beta-magnesium molybdate by r2SCAN0 => computed largest Eg near the Fermi energy 6.461 eV, computed occupied-unoccupied gap 6.461 eV [experiment: band gap = 4.97 eV (single crystal, optical absorption edge)]